Simulation summary

At the DFT-PBE level, tetragonal Si5B2Se [I-42m] shows a cell volume per atom of 17 Å^3/atom. At the r2SCAN+rVV10 level, monoclinic strontium bromoiodide [P2_1/c] shows a cell volume per atom of 39 Å^3/atom. At the DFT-r2SCAN level, tetragonal InTcO4 [I4_1/a] shows a cell volume per atom of 16 Å^3/atom. At the DFT-r2SCAN level, monoclinic Hf2Zr2In [P2_1/m] shows a cell volume per atom of 22 Å^3/atom. At the r2SCAN+U level, orthorhombic iron(III) arsenate [Cmcm] shows a cell volume per atom of 12 Å^3/atom. Experimentally, FeAsO4 (P21/c) has a volume of 12.36 Å³/atom (diffraction). According to DFT-PBE, CePt4B [P6/mmm] has a cell volume per atom of 17 Å^3/atom. At the r2SCAN0 level, cubic Rb3TlF6 [Fm-3m] shows a cell volume per atom of 21 Å^3/atom. Experiment gives Rb3TlF6 (I4/mmm) a volume of 20.11 Å³/atom (diffraction). At the DFT-r2SCAN level, rhombohedral Gd2Re2Ni15 [R-3m] shows a cell volume per atom of 13 Å^3/atom. At the DFT-r2SCAN level, tetragonal Eu2TiTaO6 [P4/mmm] shows a cell volume per atom of 13 Å^3/atom. According to DFT-PBE, monoclinic La2Y2N2S3 [C2/m] (treated as non-magnetic) has a cell volume per atom of 23 Å^3/atom. According to r2SCAN+rVV10, tetragonal K2MgP2 [P-42_1m] has a cell volume per atom of 25 Å^3/atom. According to DFT-r2SCAN, Cs2Cu3Se3 [P4/nmm] has a cell volume per atom of 26 Å^3/atom. According to r2SCAN+rVV10, Hf2Se3S [P-3m1] has a cell volume per atom of 25 Å^3/atom. At the DFT-PBE level, orthorhombic VCoAs [Pnma] (treated as non-magnetic) shows a cell volume per atom of 13 Å^3/atom. At the DFT-r2SCAN level, orthorhombic Sr2RhSi3 [Fmmm] shows a cell volume per atom of 23 Å^3/atom. According to r2SCAN+rVV10, β-tellurium(VI) oxide has a cell volume per atom of 11 Å^3/atom. Measurements on it find a volume of 11.35 Å³/atom (diffraction).